{"formula": "La3NS3", "sg": "Pnma", "xc": "DD-r2SCANH with spin-orbit coupling", "theoretical band gap [eV]": 2.50}
{"formula": "CrVO₃", "sg": "P2/c, no. 13", "xc": "r2SCAN+U", "density [g/cm³]": 5.04, "energy above competing phases [meV/atom]": 7}
{"formula": "Li₂CuNbO₄", "sg": "Cmcm, no. 63", "case": "no spin", "xc": "r2SCAN", "shear modulus [GPa]": 22, "Young's modulus [GPa]": 59}
{"formula": "Bi₂GeO₅", "sg": "Cmc2₁, no. 36", "xc": "HSE06", "formation energy [eV/atom]": -1.38}
{"formula": "Hf₂Zr₃N₆", "sg": "C2/m, no. 12", "xc": "r2SCAN", "density [g/cm³]": 8.51, "energy above competing phases [meV/atom]": 36, "cohesive energy [eV/atom]": 7.17, "states at Fermi level [per eV per atom]": 0.24}
{"formula": "MoSi₂O₅(AsO₄)", "sg": "P2₁/c, no. 14", "xc": "r2SCAN+U", "formation energy [eV/atom]": -2.31}
{"formula": "Mg₄MnO₅", "sg": "R3̄m, no. 166", "xc": "r2SCAN+U", "volume [Å³/atom]": 9.6}
{"formula": "Na3WN3", "sg": "Aem2", "xc": "r2SCAN", "formation energy [eV/atom]": -0.58, "lab value": "Na3WN3 (Cc): formation enthalpy -0.5311 eV/atom (high-temperature calorimetry)"}
{"formula": "Mg₂Sb₂O₅", "sg": "C2/c, no. 15", "xc": "PBE", "density [g/cm³]": 3.63, "cohesive energy [eV/atom]": 4.56}
{"formula": "TiFeSi", "sg": "P6̄2m, no. 189", "xc": "PBE", "shear modulus [GPa]": 82, "Young's modulus [GPa]": 212}
{"formula": "CaMnN2", "sg": "Fdd2", "xc": "r2SCAN", "formation energy [eV/atom]": -0.79}
{"formula": "CuGaCl₄", "sg": "P4̄2c, no. 112", "xc": "PBE", "net magnetic moment [μB/atom]": 0.00}
{"formula": "Mn2TlSbTe", "sg": "I4mm", "xc": "r2SCAN", "largest atomic moment [μB]": 4.17, "magnetisation [T]": 0.00, "lead of parallel spins over the best other order [meV per magnetic atom]": -335.6}
{"formula": "VO2", "sg": "Imma", "case": "no spin", "xc": "r2SCAN", "volume [Å³/atom]": 10.1, "lab value": "VO2 (P21/c): volume 9.84 Å³/atom (diffraction)"}
{"formula": "Rb₂MgCrF₆", "sg": "P4/mmm, no. 123", "xc": "r2SCAN+U", "lead of parallel spins over the best other order [meV per magnetic atom]": -5}
{"formula": "WSbO₅F", "sg": "Ima2, no. 46", "xc": "r2SCAN", "formation energy [eV/atom]": -1.96}